{"compound": "Sn2NbZrS8", "space_group": "#6", "method": "HSE06+D3(BJ)", "electronic density of states near the Fermi level (within about 0.4 eV) [states/eV per atom]": 0.183}
{"compound": "NbCu3Se3Te", "space_group": "#160", "system": "neutral point defect V_Te, 32-site supercell, all Δμ = 0 relative to the elemental phases", "method": "r2SCAN meta-GGA", "ΔEf [eV]": 3.62}
{"compound": "Zn2Ni4Y2La", "space_group": "#12", "method": "HSE12s", "electronic density of states near the Fermi level (within about 0.4 eV) [states/eV per atom]": 0.519}
{"compound": "Al5In3PAs7", "space_group": "#160", "system": "neutral point defect V_Al (site 5 of 5), calculated in a cell of 48 atoms", "method": "DFT (PBEsol)", "remark": "doubtful: it relaxed to a cell whose proportions differ from the given one's by over 8%", "net spin magnetisation per cell [μB]": 0.986, "largest on-site spin moment [μB]": 0.156}
{"compound": "LaSc2Ni", "space_group": "P4/mmm", "method": "SevenNet-l3i5 (machine-learned potential)", "remark": "without LO-TO splitting", "maximum zone-center phonon frequency (no LO-TO splitting) [cm-1]": 194}
{"compound": "NiPt", "space_group": "P3m1", "method": "r2SCAN meta-GGA", "magnetization M [Bohr magnetons per atom]": 0.58, "experiment": "Ni0.5Pt0.5 (alloy, Fm-3m): saturation moment per atom = 0.22 μB (average moment per atom)"}
{"compound": "Ru3Ti2Sc", "space_group": "#123", "method": "PET-MAD-S 1.6 (machine-learned potential)", "remark": "without LO-TO splitting", "maximum zone-center phonon frequency (no LO-TO splitting) [cm-1]": 357}
{"compound": "Al2Mo", "space_group": "#63", "system": "neutral point defect Al_Mo, Al-rich limit, 36-atom supercell", "method": "DFT (PBEsol)", "ΔEf [eV]": 0.39}
{"compound": "Al3FeLa3Si2", "space_group": "#189", "system": "(10-10) surface plane, 18.3 Å thick film", "method": "HSE06 hybrid DFT", "calculated energy band gap [eV]": 0.00}
{"compound": "PdZn3Pu2", "space_group": "#166", "method": "r2SCAN meta-GGA", "remark": "not the ground state; doubtful: it includes the strain energy of another functional's geometry", "ΔH_mix relative to PuZn2 (Fd-3m) and PuPd2 (Fd-3m) [meV atom⁻¹]": -32.14}
{"compound": "ordered ZrIn0.5Al0.5", "space_group": "#119", "system": "(100) surface plane, 4.1 Å thick film", "method": "DFT-LDA", "vacuum work function [eV]": 4.06}
{"compound": "Ag2SrTe2", "space_group": "#139", "method": "SCAN+rVV10", "calculated maximum bandgap in the neighbourhood of the Fermi energy [eV]": 0.781, "calculated ε(lowest unoccupied) − ε(highest occupied) [eV]": 0.781}
{"compound": "KGeH3", "space_group": "P21/m", "method": "r²SCAN+D3(BJ)", "calculated Eg (direct) [eV]": 2.825}
{"compound": "Pd3Al", "space_group": "Pm-3m", "method": "PET-OMat-S (machine-learned potential)", "mean atomic volume [Å³/atom]": 14.9}
{"compound": "AuCo2Si4", "space_group": "#166", "method": "r2SCAN meta-GGA", "unit-cell parameter a [angstrom]": 3.676, "length of lattice vector c [angstrom]": 24.72}
{"compound": "Cd2SnO4", "space_group": "Pbam", "system": "Pt substituting for Cd, 1 in 8", "method": "HSE06 hybrid DFT", "remark": "doubtful: it includes the strain energy of another functional's geometry", "substitutional energy [eV]": 2.07}
{"compound": "ZrTiNi4Si12", "space_group": "C2/m", "method": "mBEEF", "remark": "doubtful: it includes the strain energy of another functional's geometry", "ΔH_mix relative to TiNi2Si6 (Immm) and ZrNi2Si6 (Immm) [meV atom⁻¹]": 10.38}
{"compound": "MnMgTeO6", "space_group": "#149", "system": "neutral point defect Te_i, 27-site supercell, all Δμ = 0 relative to the elemental phases", "method": "r2SCAN meta-GGA", "remark": "not the ground state", "ΔEf [eV]": 5.96}
{"compound": "Pd4Pt2Cu2Fe", "space_group": "#44", "method": "r2SCAN meta-GGA", "mean separation ⟨d⟩ between copper and its 12 closest neighbors [angstrom]": 2.702}
{"compound": "OsGe", "space_group": "#198", "method": "HSE06 hybrid DFT", "remark": "doubtful", "CBM effective mass [mₑ]": 2.15}
{"compound": "PdNi2Zn3", "space_group": "P4/mmm", "system": "(110) surface, 7.8 Å film", "method": "r2SCAN meta-GGA", "mean nearest-neighbour distance [angstrom]": 2.466, "film thickness measured between the outermost atomic centers [angstrom]": 6.050, "shortest nearest-neighbor distance [angstrom]": 2.385}
{"compound": "ZnCdMg2Te4", "space_group": "#38", "system": "neutral point defect V_Te (next to 1 Cd, 2 Mg and 1 Zn), 48-site supercell, all Δμ = 0 relative to the elemental phases", "method": "AM05", "remark": "doubtful: it includes the strain energy of another functional's geometry", "ΔEf [eV]": 2.79}
{"compound": "Pb4CdSTe4", "space_group": "R-3m", "method": "DFT (PBEsol)", "minimum optical phonon frequency ω_min at the Γ point (imaginary modes negative) [cm-1]": 32.01}
{"compound": "Pd3K2Te4", "space_group": "#69", "system": "(001) surface plane, 13.5 Å thick film", "method": "optB88-vdW", "ionisation energy [eV]": 3.67}
{"compound": "PtSnO4", "space_group": "#12", "system": "atomically thin sheet, 1L", "method": "SevenNet-l3i5+D3(BJ) (machine-learned potential)", "energy of cleavage [J/m²]": 0.40}
{"compound": "Na3SbCo2O6", "space_group": "C2/m", "system": "(010) surface, 4.5 Å film", "method": "r²SCAN+rVV10", "magnetization M [Bohr magnetons per atom]": 0.50}
{"compound": "YLi2O6I", "space_group": "#148", "system": "(11-20) surface plane, 10.3 Å thick film", "method": "DFT (PBEsol)", "ionisation energy [eV]": 6.56}
{"compound": "SnPd2Sc2", "space_group": "#127", "system": "point defect Ga_Sn, substitution level 1/6", "method": "r2SCAN meta-GGA", "electronic density of states near the Fermi level (within about 0.4 eV) [states/eV per atom]": 0.553}
{"compound": "Ir3Pt", "space_group": "C2/m", "system": "Pd substituting for Pt, 1 in 9", "method": "DFT (PBEsol)", "electronic density of states near the Fermi level (within about 0.4 eV) [states/eV per atom]": 1.077}
{"compound": "AlCuCo", "space_group": "#11", "system": "(100) surface plane, 15.4 Å thick film", "method": "HSE03", "calculated energy band gap [eV]": 0.00}
{"compound": "Al3ZnCa3Ge2", "space_group": "#157", "system": "point defect Cu_Ge, substitution level 1/6", "method": "DFT-LDA", "electronic density of states near the Fermi level (within about 0.4 eV) [states/eV per atom]": 0.347}
{"compound": "AlAgAu4Mg2", "space_group": "#166", "system": "(11-20) surface plane, 9.1 Å thick film", "method": "DFT (PBEsol)", "surface formation energy [J/m²]": 0.99}